{"compound": "Ba3 Cl3 Ge1 K1", "space_group": "Pm-3m", "method": "HSEsol", "heat of formation [eV atom⁻¹]": -1.78}
{"compound": "Br2 S2 Tc1 Ti1", "space_group": "Imm2", "method": "DFT-r2SCAN", "total magnetic moment per atom [μ_B/atom]": 0.00}
{"compound": "Bi1 I1 Te1", "space_group": "P3m1", "system": "gap: HSE06, wavelength: 589, thickness: 500", "method": "PBE with spin-orbit coupling, by independent particles and with the shift to HSE06's gap, where absorption reaches 1 per μm", "absorption onset (α = 1 μm⁻¹) with SOC [eV]": 0.69}
{"compound": "rubidium iron copper arsenide RbFeCuAs2", "space_group": "I-4m2", "method": "DFT-r2SCAN", "largest atom-resolved magnetic moment [Bohr magnetons]": 2.86, "μ_0M [T]": 0.00, "absolute value of the spin polarization at E_F [%]": 0.0, "energy gain of the FM state over the most stable alternative spin configuration [meV per magnetic atom]": -229}
{"compound": "CaB2O4", "space_group": "Pna21", "method": "DFT-r2SCAN", "calculated min. direct gap [eV]": 7.06}
{"compound": "Ni6SnS2", "space_group": "I4mm", "method": "DFT-r2SCAN", "mean atomic volume [Å³/atom]": 13.1}
{"compound": "Fe1 Li2 O4 Si1", "space_group": "P-42m", "method": "r2SCAN+U", "largest atom-resolved magnetic moment [Bohr magnetons]": 3.34, "μ_0M [T]": 0.00, "energy gain of the FM state over the most stable alternative spin configuration [meV per magnetic atom]": -4}
{"compound": "Ba3SiO3", "space_group": "I-42m", "system": "gap: HSE06, wavelength: 808, thickness: 500", "method": "r2SCAN with independent particles and HSE06's gap", "polarization-dependent absorption edge shift [eV]": 0.01, "α(808 nm) [per μm]": 8.29, "photovoltaic efficiency limit for an absorber thickness of 500 nm [%]": 32.9, "ε_∞ (IPA)": 7.43}
{"compound": "MgPuO2(OH)4·2H2O", "space_group": "P1", "method": "r2SCAN+rVV10", "remark": "the magnetic order is undecided", "total magnetic moment per atom [μ_B/atom]": 0.11}
{"compound": "Cs4AuSbCl10", "space_group": "Cmmm", "method": "r2SCAN+rVV10", "heat of formation [eV atom⁻¹]": -1.64}
{"compound": "Cr1 F2 O2 Sc1", "space_group": "I4_1md", "method": "DFT-r2SCAN", "maximum altermagnetic splitting ΔE_max [eV]": 0.33, "avg. altermagnetic splitting ΔE_avg [eV]": 0.067, "energy by which the lowest altermagnetic ordering is favored over its best non-AM competitor [meV per magnetic atom]": 12.5}
{"compound": "potassium nickel iron fluoride KNiFeF6", "space_group": "Pmmm", "method": "r2SCAN+U", "heat of formation [eV atom⁻¹]": -2.63}
{"compound": "lanthanum palladium oxide LaPdO3", "space_group": "R-3c", "method": "DFT-PBEsol", "mean atomic volume [Å³/atom]": 12.6, "experiment": "LaPdO3 (Pnma): volume 12.86 Å³/atom (diffraction)"}
{"compound": "LiCuMnS2", "space_group": "P2/m", "method": "DFT-HSE06", "density [g/cm³]": 3.74}
{"compound": "Gd2GeMoO8", "space_group": "I-4", "method": "DFT-r2SCAN", "mean atomic volume [Å³/atom]": 12.3}
{"compound": "yttrium bismuth selenide Y3BiSe6", "space_group": "P2_1/m", "method": "DFT-HSE06", "calculated min. direct gap [eV]": 1.68}
{"compound": "Ruddlesden-Popper SrSm2Al2O7", "method": "DFT-HSE06", "remark": "4f levels left out", "calculated E_g [eV]": 5.09}
{"compound": "cesium lithium molybdenum oxide CsLiMoO4", "space_group": "F-43m", "method": "DFT-HSE06", "calculated E_g [eV]": 5.98, "experiment": "optical gap 4.2 eV (single crystal, optical absorption edge)"}
{"compound": "Cl2 F1 Pm1", "space_group": "C2/c", "method": "DFT-HSE06", "remark": "4f levels left out", "calculated E_g [eV]": 6.28}
{"compound": "ZrNiB4", "space_group": "Cmmm", "method": "DFT-r2SCAN", "heat of formation [eV atom⁻¹]": -0.60}
{"compound": "cesium silver chloride CsAgCl2", "space_group": "P4/nmm", "method": "DFT-r2SCAN", "density [g/cm³]": 4.09, "formation energy ΔE_cp relative to the most competing phases [meV/atom]": -7, "cohesive energy [eV atom⁻¹]": 3.01}
{"compound": "intermetallic La2RhAu", "space_group": "Amm2", "method": "DFT-r2SCAN", "total magnetic moment per atom [μ_B/atom]": 0.00}
{"compound": "NiMo2O6", "space_group": "Pbcn", "system": "transition: Curie", "method": "r2SCAN+U linear response", "θ_CW (linear response) [K]": 11}
{"compound": "iron vanadium molybdenum oxide FeVMoO7", "space_group": "P-1", "method": "DFT-PBE", "mean atomic volume [Å³/atom]": 14.8, "experiment": "volume 14.30 Å³/atom (153 K, diffraction)"}
{"compound": "Sr5Co2Fe2O11", "space_group": "I4/mmm", "system": "(001) surface", "method": "learned potential, on a structure that it relaxed and DFT didn't", "MLIP adsorption energy of H (MLIP-relaxed structure, no DFT relaxation) [eV]": -1.27, "MLIP adsorption energy of O (MLIP-relaxed structure, no DFT relaxation) [eV]": 2.72, "MLIP adsorption energy of OH at the MLIP-relaxed geometry, without DFT relaxation [eV]": 1.3, "MLIP adsorption energy of OOH at the MLIP-relaxed geometry, without DFT relaxation [eV]": 4.39}
{"compound": "zinc manganese chloride ZnMn2Cl6", "space_group": "Pnnm", "method": "r2SCAN+U+rVV10", "mean atomic volume [Å³/atom]": 21.5}
{"compound": "As7 K4 Li3 O42 Te7", "space_group": "P312", "method": "r2SCAN+rVV10", "density [g/cm³]": 4.64, "formation energy ΔE_cp relative to the most competing phases [meV/atom]": 2, "cohesive energy [eV atom⁻¹]": 4.10}
{"compound": "soda niter (NaNO3)", "method": "r2SCAN+rVV10", "density [g/cm³]": 2.38, "formation energy ΔE_cp relative to the most competing phases [meV/atom]": -254, "cohesive energy [eV atom⁻¹]": 3.94, "experiment": "density 2260 kg/m³ (solid), cohesive energy 1795.4 kJ/mol (enthalpy of atomisation at 298 K)"}
{"compound": "2H-TaTe2", "space_group": "P63/mmc", "method": "rev-vdW-DF2", "density [g/cm³]": 9.13, "formation energy ΔE_cp relative to the most competing phases [meV/atom]": 36, "electronic DOS g(E_F) [per eV per atom]": 0.90, "experiment": "TaTe2 (phase not stated): density 9.4 g/cm³ (monoclinic)"}
{"compound": "intermetallic EuPt2Al2", "space_group": "Fmmm", "method": "DFT-r2SCAN", "heat of formation [eV atom⁻¹]": -1.00}
{"compound": "intermetallic LaPdSn", "space_group": "Imm2", "method": "DFT-r2SCAN", "heat of formation [eV atom⁻¹]": -0.98}
{"compound": "kesterite Cu2ZnGeS4", "space_group": "I-4", "method": "DFT-r2SCAN", "heat of formation [eV atom⁻¹]": -0.57}